DFT results

Mo3S4Te4V (space group Imm2) by r2SCAN+rVV10 -> cell parameter a 3.354 Å, unit cell dimension b 26.73 Å, c 5.778 Å
Ag2SnTe3 (space group Cc) by GGA-PBEsol -> cell parameter a 7.764 Å, unit cell dimension b 13.54 Å, c 7.814 Å
S3SnZr (space group Pnma), point defect Ta_Zr, substitution level 1/8 by r²SCAN -> cell parameter a 9.452 Å, unit cell dimension b 3.708 Å, c 14.06 Å, ⟨d⟩ from the doped site to its 6 NNs 2.484 Å, relative change in volume per atom -1.336 %
C2CsN5 (space group C2/c) by r²SCAN -> cell parameter a 8.423 Å, unit cell dimension b 11.10 Å, c 6.902 Å, lattice angle β of the conventional cell 120.7 deg
O4Pb3 (space group Pbam), point defect Br_Pb (site 2 of 2), substitution level 1/12 by r²SCAN -> cell parameter a 6.625 Å, unit cell dimension b 10.20 Å, c 3.460 Å, ⟨d⟩ from the doped site to its 6 NNs 2.975 Å, relative change in volume per atom -2.011 %
Ba2BrP7 (space group P21/m) by r²SCAN -> cell parameter a 6.360 Å, unit cell dimension b 6.937 Å, c 11.98 Å
M-O4TaY by r²SCAN -> cell parameter a 6.995 Å, unit cell dimension b 10.97 Å, c 5.066 Å, mass density 7.513 g/cm^3, average nearest-neighbor distance 1.965 Å, lattice angle β of the conventional cell 130.6 deg [measured: b = 10.922 Å (powder X-ray diffraction, on the paper's own axes); O4TaY (phase not stated): density = 7.5 g/cm³ (Nb-activated phosphor)]
AsAuSr (space group P63/mmc) by r²SCAN -> cell parameter a 4.490 Å, c 8.516 Å
CoSi4 (space group P3121), point defect Ge_Si (site 2 of 3), substitution level 1/24 by r²SCAN -> cell parameter a 5.728 Å, c 7.255 Å, ⟨d⟩ from the doped site to its 7 NNs 2.576 Å, relative change in volume per atom 0.817 %
AlB5N6 (space group P3m1), point defect Ga_B (site 5 of 5), dopant: Ga, 5% by HSE -> cell parameter a 2.661 Å, c 13.24 Å, ⟨d⟩ from the doped site to its 4 NNs 1.818 Å, relative change in volume per atom 3.183 %
InSbSe3, Ti substituting for In in a sheet, 1 in 4 by r²SCAN (remark: doubtful) -> cell parameter a 3.949 Å, relative change in area per atom -0.797 %
Ca2Pt3PdZn4 (space group C222) by r²SCAN -> cell parameter a 5.885 Å, unit cell dimension b 5.887 Å, c 10.62 Å
AlGaInSb3 (space group Pm), point defect Ge_Sb (next to 2 Al, 1 Ga and 1 In), substitution level 1/12 by r²SCAN -> cell parameter a 7.611 Å, unit cell dimension b 4.401 Å, c 10.91 Å, ⟨d⟩ from the doped site to its 4 NNs 2.529 Å, relative change in volume per atom -2.087 %
C3Hf2Zr (space group P-1) by r²SCAN -> cell parameter a 3.298 Å, unit cell dimension b 5.712 Å, c 8.725 Å
EuKS4Si (space group P21/m), point defect Sb_Si, substitution level 1/4 by GGA-PBEsol -> cell parameter a 6.560 Å, unit cell dimension b 6.465 Å, c 8.665 Å, ⟨d⟩ from the doped site to its 4 NNs 2.331 Å, relative change in volume per atom 4.002 %
ilmenite-type O3SnZn, point defect C_Zn, substitution level 1/8 by r²SCAN -> cell parameter a 5.341 Å, c 14.31 Å, ⟨d⟩ from the doped site to its 6 NNs 2.124 Å, relative change in volume per atom 3.418 %
Ni3Rh2 (space group Immm) by r²SCAN -> cell parameter a 2.607 Å, unit cell dimension b 3.604 Å, c 12.87 Å, mass density 10.49 g/cm^3, average nearest-neighbor distance 2.537 Å, closest atom–atom distance 2.526 Å
Cd2H2O6S (space group C2/c) by r²SCAN -> cell parameter a 11.60 Å, unit cell dimension b 7.753 Å, c 6.486 Å
TlSe-type STl by r²SCAN -> cell parameter a 7.871 Å, c 6.897 Å [measured: a = 7.787, c = 6.807 Å (synthetic)]
Cu2YZn3 (space group P6/mmm), point defect Sc_Y, substitution level 1/6 by GGA-PBEsol -> cell parameter a 5.056 Å, c 4.117 Å, ⟨d⟩ from the doped site to its 18 NNs 3.117 Å, relative change in volume per atom -0.906 %
F6HgNaRb (space group P312) by r²SCAN -> cell parameter a 5.833 Å, c 5.912 Å
C4Mo2TiZr (space group P-1), point defect Ta_Zr, substitution level 1/4 by r²SCAN -> cell parameter a 3.100 Å, unit cell dimension b 5.412 Å, c 5.446 Å, ⟨d⟩ from the doped site to its 6 NNs 2.212 Å, relative change in volume per atom -0.976 %
In6GaP7 (space group Imm2), Pb substituting for In (site 3 of 3), 1 in 12 by r²SCAN -> cell parameter a 4.148 Å, unit cell dimension b 29.08 Å, c 5.885 Å, ⟨d⟩ from the doped site to its 4 NNs 2.713 Å, relative change in volume per atom 1.761 %
Ba3MnO9Sb2 (space group P-3m1) by r²SCAN -> cell parameter a 5.811 Å, c 7.145 Å
CrF6Mo (space group R-3) by r²SCAN -> cell parameter a 5.032 Å, c 13.82 Å
Bi2CaSc (space group R-3m), point defect Sb_Bi, substitution level 1/14 by r²SCAN -> cell parameter a 4.360 Å, c 22.13 Å, ⟨d⟩ from the doped site to its 6 NNs 3.063 Å, relative change in volume per atom -0.418 %
TaCr2 (space group Fd-3m), Ru substituting for Cr, 1 in 16 by r²SCAN -> cell parameter a 6.911 Å, ⟨d⟩ from the doped site to its 6 NNs 2.500 Å, relative change in volume per atom 0.750 %
GaSc2Zn (space group P4/mmm), point defect Sn_Ga, substitution level 1/8 by r²SCAN -> cell parameter a 4.723 Å, c 3.360 Å, ⟨d⟩ from the doped site to its 8 NNs 2.971 Å, relative change in volume per atom 1.352 %
CuF6K2Ni (space group I4/mmm), point defect Sr_K, substitution level 1/6 by GGA-PBEsol -> cell parameter a 5.704 Å, c 7.968 Å, ⟨d⟩ from the doped site to its 12 NNs 2.735 Å, relative change in volume per atom 1.992 %
GeS3Tl2 (space group P-1), point defect Nb_Ge, substitution level 1/6 by r2SCAN+rVV10 -> cell parameter a 6.727 Å, unit cell dimension b 6.689 Å, c 8.436 Å, ⟨d⟩ from the doped site to its 4 NNs 2.324 Å, relative change in volume per atom 1.240 %
Al2FeMnRh2Ti2 (space group P-4m2) by GGA-PBEsol -> cell parameter a 4.190 Å, c 5.913 Å
Po2Rb3Se2Ta (space group Fmm2) by HSE -> cell parameter a 11.58 Å, unit cell dimension b 13.06 Å, c 9.033 Å, mass density 4.926 g/cm^3, average nearest-neighbor distance 2.877 Å, closest atom–atom distance 2.370 Å